DFT results

According to r2SCAN, Li2CaTe2 in P-3m1 (no spin) has a mean atomic volume of 27 Å³/atom.

At the r2SCAN level, MgSiBP3 in Cc shows a mean atomic volume of 17 Å³/atom.

At the r2SCAN level, Ti3Ir2PtBe6 in Immm shows a mean atomic volume of 11 Å³/atom.

According to r2SCANh, BaCuO2 in Cmcm has a mean atomic volume of 16 Å³/atom.

According to r2SCAN+rVV10, AlPS4 (aluminium thiophosphate) in P-42c has a mean atomic volume of 24 Å³/atom. Measurements on AlPS4 (P222) find a volume of 23.99 Å³/atom (diffraction).

According to r2SCAN, Sr2GaNbO6 in I4/m has a mean atomic volume of 12 Å³/atom.

According to r2SCAN, Hf3Ge2 in P4/mbm has a mean atomic volume of 19 Å³/atom.

According to r2SCAN, UB2 in P6/mmm has a mean atomic volume of 11 Å³/atom. Experimentally, UB2 (P6/mmm) has a volume of 11.28 Å³/atom (diffraction).

At the r2SCAN0 level, CsYHf2O6 in P-4 shows a mean atomic volume of 19 Å³/atom.

According to r2SCAN+U, Rh2MoO6 in P42/mnm has a mean atomic volume of 11 Å³/atom. As measured, it has a volume of 10.68 Å³/atom (diffraction).

At the r2SCAN+rVV10 level, ZnSb2 in P41212 shows a mean atomic volume of 31 Å³/atom.

At the r2SCAN level, Sc3HfN4 in P63/mmc shows a mean atomic volume of 11 Å³/atom.

According to r2SCAN+rVV10, LiAgGaAlO4 in Pc has a mean atomic volume of 12 Å³/atom.

According to r2SCAN, La2Zn17 in R-3m has a mean atomic volume of 16 Å³/atom. Experiment gives it a volume of 16.89 Å³/atom (diffraction).

At the r2SCAN+rVV10 level, In5Bi3 in I4/mcm shows a mean atomic volume of 28 Å³/atom.

According to r2SCAN, Cs3Ta3O6(BO3)2 in P31m has a mean atomic volume of 14 Å³/atom.